Computed values

r²SCAN run on Al1 O3 Sn1 (P-31m) finished: lattice thermal conductivity along a at 300 K by the Boltzmann equation in r2SCAN = 25.30 W/(m K), lattice thermal conductivity along b at 300 K by the Boltzmann equation in r2SCAN = 25.30 W/(m K), lattice thermal conductivity along c at 300 K by the Boltzmann equation in r2SCAN = 16.01 W/(m K), free path beyond which half of the heat is carried at 300 K by the Boltzmann equation in r2SCAN = 192.7 nm, mean lattice thermal conductivity with one isotope of each element at 300 K by the Boltzmann equation in r2SCAN = 22.67 W/(m K), share of the heat-carrying phonons' scattering that is by four-phonon collisions at 300 K by the Boltzmann equation in r2SCAN = 2.4 %
r²SCAN+rVV10 run on Ba1 Cu2 Ge1 S4 (P3121) finished: lattice thermal conductivity along a at 300 K by the Boltzmann equation in r2SCAN = 2.18 W/(m K), lattice thermal conductivity along b at 300 K by the Boltzmann equation in r2SCAN = 2.18 W/(m K), lattice thermal conductivity along c at 300 K by the Boltzmann equation in r2SCAN = 2.13 W/(m K), free path beyond which half of the heat is carried at 300 K by the Boltzmann equation in r2SCAN = 68.3 nm, mean lattice thermal conductivity with one isotope of each element at 300 K by the Boltzmann equation in r2SCAN = 2.17 W/(m K), share of the heat-carrying phonons' scattering that is by four-phonon collisions at 300 K by the Boltzmann equation in r2SCAN = 7.0 %
r²SCAN run on MgGa10O16 (R3m) finished: lattice thermal conductivity along a at 300 K by the Boltzmann equation in r2SCAN = 12.63 W/(m K), lattice thermal conductivity along b at 300 K by the Boltzmann equation in r2SCAN = 12.63 W/(m K), lattice thermal conductivity along c at 300 K by the Boltzmann equation in r2SCAN = 13.63 W/(m K), free path beyond which half of the heat is carried at 300 K by the Boltzmann equation in r2SCAN = 100.8 nm, mean lattice thermal conductivity with one isotope of each element at 300 K by the Boltzmann equation in r2SCAN = 13.06 W/(m K), share of the heat-carrying phonons' scattering that is by four-phonon collisions at 300 K by the Boltzmann equation in r2SCAN = 3.6 %
r²SCAN run on CaGeO3 wollastonite finished: lattice thermal conductivity along a at 300 K by the Boltzmann equation in r2SCAN = 2.87 W/(m K), lattice thermal conductivity along b at 300 K by the Boltzmann equation in r2SCAN = 2.73 W/(m K), lattice thermal conductivity along c at 300 K by the Boltzmann equation in r2SCAN = 2.31 W/(m K), free path beyond which half of the heat is carried at 300 K by the Boltzmann equation in r2SCAN = 39.0 nm, mean lattice thermal conductivity with one isotope of each element at 300 K by the Boltzmann equation in r2SCAN = 2.66 W/(m K), share of the heat-carrying phonons' scattering that is by four-phonon collisions at 300 K by the Boltzmann equation in r2SCAN = 18.4 %
r²SCAN+rVV10 run on Ca1 P2 Zn2 (P-3m1) finished: lattice thermal conductivity along a at 300 K by the Boltzmann equation in r2SCAN = 7.99 W/(m K), lattice thermal conductivity along b at 300 K by the Boltzmann equation in r2SCAN = 7.99 W/(m K), lattice thermal conductivity along c at 300 K by the Boltzmann equation in r2SCAN = 5.30 W/(m K), free path beyond which half of the heat is carried at 300 K by the Boltzmann equation in r2SCAN = 53.9 nm, mean lattice thermal conductivity with one isotope of each element at 300 K by the Boltzmann equation in r2SCAN = 7.34 W/(m K), share of the heat-carrying phonons' scattering that is by four-phonon collisions at 300 K by the Boltzmann equation in r2SCAN = 6.9 % [experimental value: thermal conductivity 3.3 W/(m K) (295 K, experimental lattice thermal conductivity)]
r²SCAN+rVV10 run on chalcopyrite LiInSe2 finished: lattice thermal conductivity along a at 300 K by the Boltzmann equation in r2SCAN = 6.06 W/(m K), lattice thermal conductivity along b at 300 K by the Boltzmann equation in r2SCAN = 6.06 W/(m K), lattice thermal conductivity along c at 300 K by the Boltzmann equation in r2SCAN = 7.89 W/(m K), free path beyond which half of the heat is carried at 300 K by the Boltzmann equation in r2SCAN = 100.4 nm, mean lattice thermal conductivity with one isotope of each element at 300 K by the Boltzmann equation in r2SCAN = 6.82 W/(m K), share of the heat-carrying phonons' scattering that is by four-phonon collisions at 300 K by the Boltzmann equation in r2SCAN = 18.0 % [experimental value: LiInSe2 (Pna21): thermal conductivity 4.9 W/(m K) (295 K)]
r²SCAN+rVV10 run on Ca2SnSe4 (Cmmm) finished: lattice thermal conductivity along a at 300 K by the Boltzmann equation in r2SCAN = 3.25 W/(m K), lattice thermal conductivity along b at 300 K by the Boltzmann equation in r2SCAN = 3.07 W/(m K), lattice thermal conductivity along c at 300 K by the Boltzmann equation in r2SCAN = 6.41 W/(m K), free path beyond which half of the heat is carried at 300 K by the Boltzmann equation in r2SCAN = 17.9 nm, mean lattice thermal conductivity with one isotope of each element at 300 K by the Boltzmann equation in r2SCAN = 4.33 W/(m K), share of the heat-carrying phonons' scattering that is by four-phonon collisions at 300 K by the Boltzmann equation in r2SCAN = 7.4 %
r²SCAN run on Ba1 O5 Ti2 (C2) finished: lattice thermal conductivity along a at 300 K by the Boltzmann equation in r2SCAN = 2.68 W/(m K), lattice thermal conductivity along b at 300 K by the Boltzmann equation in r2SCAN = 2.93 W/(m K), lattice thermal conductivity along c at 300 K by the Boltzmann equation in r2SCAN = 2.44 W/(m K), free path beyond which half of the heat is carried at 300 K by the Boltzmann equation in r2SCAN = 27.5 nm, mean lattice thermal conductivity with one isotope of each element at 300 K by the Boltzmann equation in r2SCAN = 2.66 W/(m K), share of the heat-carrying phonons' scattering that is by four-phonon collisions at 300 K by the Boltzmann equation in r2SCAN = 10.5 % [experimental value: thermal conductivity 0.0302 W/(cm K) (328.3 K)]